rhombohedral WSSe [R3m] was studied in PBE+D3(BJ), where its formation energy per atom equals -0.7 eV/atom. Within PET-MAD-S 1.6 (machine-learned potential), tetragonal NaSnFBr2 [P4/mmm] is found to have a minimum optical phonon frequency ω_min at the Γ point (imaginary modes negative) of -98.64 1/cm. Within DFT (PBE), NiSbS4 [P2/m] (remark: doubtful: it relaxed to a cell whose proportions differ from the given one's by over 8%) is found to have a mean atomic volume of 21 Å³/atom. Within vdW-DF-cx, Al2NP [R3m] (-2.4% biaxial strain in the (0001) plane) is found to have a minimum optical phonon frequency ω_min at the Γ point (imaginary modes negative) of 143.1 1/cm. rhombohedral Ge4TeSe3 [R3m] (under uniaxial strain of +2.4% in the [0001] direction) was studied in DFT (PBEsol) (remark: doubtful: the gap is so narrow that the bands may be crossed or inverted), where its computed Eg^dir equals 0.137 eV. monoclinic Y2Fe14Ga3C2 [C2/m] was studied in DFT (PBE), where its mean atomic volume equals 13 Å³/atom. rock salt cadmium(II) oxide (at 8 GPa) was studied in PET-MAD-S 1.6 (machine-learned potential), where its mean atomic volume equals 12 Å³/atom. In experiments on CdO (Fm-3m) at ambient pressure, the volume is 12.95 Å³/atom (diffraction). zinc blende SiGe was studied in PET-OMat-S (machine-learned potential), where its Hill shear modulus equals 53.24 GPa, its E_Hill equals 128.3 GPa and its energy per atom referenced to the Cm structure equals 7.59 meV per atom.